Simulation summary

Crystal  Symmetry  Case  Functional  Remark  Result  lab value
FeTaO4  I-4m2  -3.6% biaxial strain in the (001) plane  PBEsol+DMFT  -  largest local d moment surviving at long times in the paramagnet 4.700 μ_B; maximum instantaneous local moment of a d shell 4.728 μ_B  -
zirconium indium nitride (Zr₂InN)  P6₃/mmc  (0001) in-plane biaxial strain of +1.5%, no out-of-plane cell relaxation  PBEsol  without LO-TO splitting  ω_max(Γ) 505 1/cm  -
niobium molybdenum silicide (NbMoSi₄)  C2/m  -  PET-OMAD-S (machine-learned potential)  -  G_VRH 131.7 GPa; Young's modulus E in the Hill approximation 317.0 GPa; νH 0.203; vL (polycrystal) 7.664 km s⁻¹; transverse sound velocity vt of the polycrystalline aggregate 4.677 km s⁻¹; elastic Debye temperature θD 640.4 K  -
intermetallic Pt₇Au  Fm-3m  -  PBEsol  -  volume 15 Å3/atom  -
intermetallic BaHfIrAl  F-43m  -  HSE06  doubtful: two programs disagree under PBEsol  theoretical density 11.01 g/cm³  -
Ti₂ZnN MAX phase  -  ε = +2.4% along [1-100], all other strain components zero  r2SCAN  -  average DOS within approximately ±0.2 eV of the Fermi level 0.460 states/eV per atom; strain energy per atom 6.986 meV/atom; axial stress under uniaxial loading (tensile positive) 7.212 GPa  -
Y₃Zr₃SbAs₅  Cm  -  PET-MAD-S 1.6 (machine-learned potential)  -  bulk elastic modulus 91 GPa  -
intermetallic Mg₂AuAg  P4/mmm  -  r2SCAN  doubtful  in-plane Drude plasma frequency 8.348 eV  -
intermetallic Rh₃NiGa₂  P-3m1  -  HSE06  -  transverse sound velocity vt of the polycrystalline aggregate 3.105 km s⁻¹; elastic Debye temperature θD 435.9 K  -
Ba₂AlTaO₆ (barium aluminum tantalate)  Pmmm  lattice parameters set to Pb₂AlTaO₆ values  PBEsol  -  calculated direct band gap 1.221 eV  -
TiAlN2  I41/amd  -  PET-OMat-S (machine-learned potential)  -  ΔHf -1.4 eV atom⁻¹  -
Hg2TiSe2S2  Fmm2  -  rVV10  -  calculated direct band gap 0.993 eV  -
L12 Cu₃Pt  -  -  HSE06  -  volume 13 Å3/atom  -
YRuIn5  P4/mmm  -  HSE06  -  average DOS within approximately ±0.2 eV of the Fermi level 0.301 states/eV per atom; G_VRH 45.98 GPa; Young's modulus E in the Hill approximation 115.8 GPa; second-order elastic constant C11 151.0 GPa; second-order elastic constant C12 36.27 GPa; second-order elastic constant C13 54.21 GPa  -
TaRu5Si4  P4/mmm  -0.75% biaxial strain in the (110) plane  PBEsol  -  lowest optical phonon frequency at Γ (imaginary shown as negative) 40.52 1/cm  -
ScRuGa  Imma  -  PBEsol  -  vL (polycrystal) 5.605 km s⁻¹; transverse sound velocity vt of the polycrystalline aggregate 2.893 km s⁻¹; elastic Debye temperature θD 382.2 K  -
Cd₃Hg₃S₂Se₄  P3m1  -  B3LYP  -  volume 30 Å3/atom  -
K₅AuO₂Se  P4/mmm  -  MACE-MPA-0+D3(BJ) (machine-learned potential)  -  G_VRH 12.08 GPa; Young's modulus E in the Hill approximation 31.49 GPa; second-order elastic constant C11 46.71 GPa; second-order elastic constant C12 7.58 GPa; second-order elastic constant C13 16.15 GPa; second-order elastic constant C33 77.70 GPa  -
MgPb2S2Se  I4/mmm  -  PET-OMAD-S (machine-learned potential)  -  second-order elastic constant C44 3.50 GPa; νH 0.355  -
Ga₂SSe₂  Imm2  -  LDA  doubtful  harmonic average of the effective mass of holes over crystal directions 0.954 m_e  -
barium copper nickel germanide (Ba₂CuNiGe₆)  Amm2  under 8 GPa  HISS+SOC  -  volume 19 Å3/atom  -
sodium platinum sulfide (Na₂PtS₂)  Cmc2₁  -  LDA  -  volume 19 Å3/atom  -
Ag₂Se (disilver selenide)  Pnma  -  PET-OMAD-S (machine-learned potential)  without LO-TO splitting  ω_max(Γ) 170 1/cm  -
KGaS3  Cmc21  -  LDA  -  effective mass of electrons 0.28 m_e  -
Te₂Se  Cmcm  -  LDA  -  average DOS within approximately ±0.2 eV of the Fermi level 0.654 states/eV per atom  -
alpha-elemental nitrogen  Pa-3  under 3 GPa  HSE06+D3  without LO-TO splitting  ω_max(Γ) 2572 1/cm  N2 (Pa-3) at ambient pressure: highest zone-centre phonon 2328 cm⁻¹ (Raman)
intermetallic Pt₂Cu₃  R-3m  +2.4% (0001) biaxial strain  vdW-DF-C09  -  volume 14 Å3/atom  -
2H-MoTe2  P63/mmc  -  rVV10  -  average lattice thermal conductivity at room temperature 14.14 W m-1 K-1; in-plane (⊥ c) lattice thermal conductivity at room temperature 20.04 W m-1 K-1; orientation-averaged phonon thermal conductivity at room temperature for isotopically pure material 15.01 W m-1 K-1  thermal conductivity 19 W/(m K) (single crystal, in the basal plane, 300 K, beam-offset TDTR)
SrCaMgPBi  Cmc21  -  r2SCAN  doubtful  ε(0) 15  -
Sn2ZrSe6  R-3  -  rVV10  -  second-order elastic constant C33 32.59 GPa; second-order elastic constant C44 6.60 GPa; νH 0.332  -
sodium silver telluride (NaAgTe)  F-43m  -  PET-MAD-S 1.6 (machine-learned potential)  -  ΔHf -0.6 eV atom⁻¹  -
intermetallic TiRuNiAl  P4mm  -  r2SCAN  -  volume 13 Å3/atom  -